DFT results

Calculations on an isolated sheet of Ta₂PdS₃Se₃ (+1.2% uniaxial strain in its plane, at right angles to a shortest lattice vector) with DFT (PBE) yield an in-plane transverse strain of -0.182 %.
Calculations on Ga₃InSc₂N₆ (Amm2, no. 38) with PET-MAD-S 1.6 (machine-learned potential) yield a volume of 10.6 Å³ per atom.
Calculations on AlGa₂P₂As (P3m1, no. 156) (on the lattice of In2AlP2As) with MACE-MPA-0+D3(BJ) (machine-learned potential) yield a single-crystal elastic constant C44 of 28.72 GPa, a ν_H of 0.150, an isotropic aggregate V_P of 4.846 km/s, a transverse sound velocity v_t of the polycrystalline aggregate of 3.110 km/s and an elastic Debye temperature θ_D of 349.8 K.
In the lab, TaSe2 (P63/mmc) shows a plasma energy of 0.746 eV (along c, from the spectral weight below 2,000 cm⁻¹, by infrared reflectivity, on a single crystal) and a plasma energy of 0.746 eV (single crystal, along c, polarised reflectivity). Calculations on 1T-TaSe₂ (P3̄m1, no. 164) with PBE+D3(BJ) yield a D(E) averaged from about 0.2 eV below to about 0.2 eV above E_F of 0.485 states/eV per atom, an average electron speed at the Fermi level of 5.687 10⁵ m/s, a direction-averaged Drude plasma frequency of 4.616 eV, an in-plane Drude plasma frequency of 5.234 eV, a bare c-axis plasma frequency ω_p,c of 3.023 eV and a direction-averaged resistivity scaling figure of merit (ρ_0λ) of 14.10 10⁻¹⁶ Ω m².
With WC, we obtain for an isolated sheet of MoTiSeTe₃ a D(E) averaged from about 0.2 eV below to about 0.2 eV above E_F of 0.609 states/eV per atom.
With DFT (PBEsol), we obtain for MoW₂ (P3̄m1, no. 164) a volume of 15.6 Å³ per atom.
With SevenNet-0+D3(BJ) (machine-learned potential), we obtain for Al2AsP (R3m) (+1.5% biaxial strain in the (11-20) plane) a volume of 21.8 Å³ per atom.
Calculations on ordered Mg₀.₅Zn₀.₅O (P6̄m2, no. 187) with DFT (PBE) yield a G_H of 51.20 GPa, a Young's modulus E in the Hill approximation of 135.9 GPa, a single-crystal elastic constant C11 of 184.4 GPa, a single-crystal elastic constant C12 of 120.8 GPa and a single-crystal elastic constant C13 of 94.82 GPa.
With GFN1-xTB (tight binding), we obtain for zinc-blende BeSe (F4̄3m, no. 216) (-1.2% uniaxial strain along [111]) an elastic strain energy of 1.532 meV atom⁻¹ and a tension-positive uniaxial stress of -2.425 GPa.
Calculations on PbGe₂SnTe₅ (P3m1, no. 156) (at 2 GPa) with WC (remark: doubtful) yield a D(E) averaged from about 0.2 eV below to about 0.2 eV above E_F of 0.484 states/eV per atom.
With HSE06@PBE, we obtain for Na2LiInF6 (Fm-3m) a calculated lowest direct band-gap energy E_dir of 7.101 eV.
Calculations on PdGe₂ (I4/mcm, no. 140) with DFT (r2SCAN) yield a calculated energy gap of 0.00 eV.
Calculations on hydrophilite (CaCl₂) with DFT (r2SCAN) (remark: without LO-TO splitting) yield an ω_max(Γ) of 251 1/cm.
Calculations on ordered CuCd₀.₅Zn₀.₅O₂ (Cm, no. 8) with MACE-MPA-0 (machine-learned potential) yield a G_H of 20.82 GPa, a Young's modulus E in the Hill approximation of 58.67 GPa, a ν_H of 0.409, an isotropic aggregate V_P of 4.803 km/s, a transverse sound velocity v_t of the polycrystalline aggregate of 1.887 km/s and an elastic Debye temperature θ_D of 270.1 K.
Calculations on MgCaSi₂O₆ diopside (-1% biaxial strain in the (001) plane) with HSE06@PBE yield a calculated energy gap of 7.35 eV.
With PET-OMat-S (machine-learned potential), we obtain for LiCo2O4 (Imma) (remark: not the ground state; without LO-TO splitting) an ω_max(Γ) of 560 1/cm.